Formula & Symmetry & System & Method & Remark & Result & expt. \\
\hline
MnVP2O8F2 & P-1 & neutral O vacancy (site 2 of 4), 28-atom cell & HSE06 & - & calculated largest E$_g$ near the Fermi energy 2.924 eV; calculated HOMO-LUMO energy gap ΔE$_{HL}$ 2.924 eV; net spin magnetisation per cell 10 Bohr magnetons; largest single-site spin moment (m$_{max}$) 3.463 Bohr magnetons & - \\
Ga4Al4N7P & Cm & - & r2SCAN0 & - & calculated largest E$_g$ near the Fermi energy 1.807 eV; calculated HOMO-LUMO energy gap ΔE$_{HL}$ 1.807 eV & - \\
tetragonal spinel V$_2$ZnO$_4$ & - & - & PBEsol & - & a-axis length 5.839 Å; c-axis lattice parameter 8.381 Å & a = 5.953, c = 8.374 Å (1.8 K, neutron powder diffraction) \\
ZrTe & P$\bar{6}$m2, hexagonal & point defect $\mathrm{Ca_{Zr}}$, 1/18 substitution & r2SCAN & - & average DOS within approximately ±0.4 eV of the Fermi level 0.387 states/eV per atom & - \\
NiCuSrF$_6$ & C2, monoclinic & - & MACE-MPA-0 (machine-learned potential) & without LO-TO splitting & highest-frequency Γ mode without LO–TO splitting 435 cm-1 & - \\
Cu$_2$CaO$_3$ & Pmmn, orthorhombic & point defect $\mathrm{Pd_{Cu}}$, 1/16 substitution & SevenNet-l3i5 (machine-learned potential) & - & substitution energy E$_{sub}$ 0.5 eV & - \\
chalcopyrite InAgTe$_2$ & - & point defect $\mathrm{Mo_{Ag}}$, 1/8 substitution & r2SCAN & - & a-axis length 6.513 Å; c-axis lattice parameter 12.90 Å; average of the 4 shortest interatomic distances from the doping site 2.620 Å; change in cell volume per atom 0.269 % & - \\
Ga$_2$Ru$_2$Sc & P4/mbm, tetragonal & - & HSE06 & - & average DOS within approximately ±0.2 eV of the Fermi level 0.257 states/eV per atom & - \\
BaAlInPo4 & I222 & - & LDA & - & ω$_{max}$(Γ) of the simulation cell 276.7 cm-1 & - \\
Mo$_3$NbSe$_8$ & P$\bar{6}$m2, hexagonal & - & TPSS & - & average DOS within approximately ±0.4 eV of the Fermi level 0.233 states/eV per atom & - \\
YHBrI & P63mc & - & rVV10 & - & electron band mass 0.86 m_e & - \\
VO2 & Cmcm & (110) surface, 9.3 Å film & r2SCAN & - & mean nearest-neighbour distance 1.725 Å; slab thickness d between the centres of the outermost atoms 7.657 Å; minimum nearest-neighbour distance 1.658 Å & - \\
TaMoFe4 & F-43m & Re substituting for Mo, 1 in 4 & r2SCAN+rVV10 & - & average DOS within approximately ±0.4 eV of the Fermi level 0.769 states/eV per atom; degree of spin polarisation around E$_F$ 9.24 %; net spin magnetisation per cell 39.87 Bohr magnetons; largest single-site spin moment (m$_{max}$) 2.510 Bohr magnetons & - \\
RuW$_8$ & I4/mmm, tetragonal & - & r2SCAN & - & cell volume per atom 16 A^3/atom & - \\
NiHf$_5$Sb$_3$ & P6$_3$/mcm, hexagonal & neutral point defect $\mathrm{V_{Ni}}$, simulation box of 36 atoms & PBEsol+DMFT & - & largest local d moment surviving at long times in the paramagnet 0.044 Bohr magnetons; maximum instantaneous local moment of a d shell 1.055 Bohr magnetons & - \\
Ni$_2$Fe$_2$Mn & R$\bar{3}$m, rhombohedral & (0001) surface, 12.0 Å thin film & HSE06 & - & largest single-site spin moment (m$_{max}$) 4.038 Bohr magnetons & - \\
La8Al2Sb2Se3S & C2/m & - & vdW-DF2 & doubtful: it includes the strain energy of another functional's geometry & energy of mixing ΔE$_{mix}$ (reference states: La$_4$AlSbSe$_2$ and La$_4$AlSbS$_2$, both in space group P2/m) 0.207 meV per atom & - \\
MnCo & P-3m1 & (10-10) surface, 6.3 Å film & PBEsol & doubtful & average DOS within approximately ±0.2 eV of the Fermi level 1.404 states/eV per atom; degree of spin polarisation around E$_F$ -12.17 %; largest single-site spin moment (m$_{max}$) 2.005 Bohr magnetons & - \\
RhFeCr$_2$N & P4/mmm, tetragonal & neutral point defect $\mathrm{V_{Fe}}$, simulation box of 30 atoms & PBEsol+DMFT & - & largest local d moment surviving at long times in the paramagnet 1.044 Bohr magnetons; maximum instantaneous local moment of a d shell 2.249 Bohr magnetons & - \\
BaIn4Sb2 & C2/m & (010) surface, 12.7 Å film & PET-MAD-S 1.6 (machine-learned potential) & - & surface energy σ 0.4 J/m2 & - \\
Ru$_4$Zr$_3$Sc & R$\bar{3}$m, rhombohedral & point defect $\mathrm{Nb_{Sc}}$, 1/4 substitution & PBEsol & - & average DOS within approximately ±0.4 eV of the Fermi level 0.321 states/eV per atom & - \\
NiAu4Ag & P4/mmm & - & r2SCAN+rVV10 & - & average DOS within approximately ±0.4 eV of the Fermi level 0.625 states/eV per atom & - \\
ordered Mg$_{0.8}$Cd$_{0.2}$Te & R3m, rhombohedral & - & PBEsol & - & bulk modulus B$_0$ 37 GPa & - \\
IrV$_2$WO$_8$ & Imm2, orthorhombic & - & PBEsol & - & cell volume per atom 10 A^3/atom & - \\